Computed values

crystal  symmetry  system  method  volume [Å³/atom]  expt.
TaWMoRh  F-43m  -  DFT-PBEsol  15.5  -
alpha-cristobalite SiO2  P41212  -  rigid-ion Morse (force field)  13.3  volume = 14.35 Å³/atom (diffraction)
MgZn2O3  #119  +2% biaxial strain parallel to (100)  rigid-ion Morse (force field)  12.1  -
rock-salt TiN  Fm-3m  at 3 GPa  PW91  9.5  TiN (Fm-3m) at ambient pressure: volume = 9.51 Å³/atom (diffraction)
face-centered cubic strontium  -  -  DFT-PBEsol  51.8  volume = 56.32 Å³/atom (diffraction)
delafossite CuGaO2  R-3m  -  PET-OMat-S+D3(BJ) (machine-learned potential)  11.1  volume = 11.32 Å³/atom (diffraction)
GaBP2  #156  -  SCAN  15.9  -
LiF (lithium fluoride)  #225  uniaxial strain ε = +1.5% along [001]  DFT-PBEsol  8.1  unstrained LiF (Fm-3m): volume = 8.17 Å³/atom (diffraction)
rock-salt MgS  Fm-3m  -  DFT-PBE  17.9  volume = 17.61 Å³/atom (diffraction)
alpha-titanium  -  +1.5% biaxial strain parallel to (0001)  GFN1-xTB (tight binding)  18.6  unstrained Ti (P63/mmc): volume = 17.66 Å³/atom (diffraction)
tetragonal magnesium difluoride  -  uniaxial strain ε = -2% along [001]  PBEsol+D3  11.0  unstrained MgF2 (P42/mnm): volume = 10.73 Å³/atom (diffraction)
L12 Pt3In  -  -  DFT (LDA)  15.5  volume = 15.86 Å³/atom (diffraction)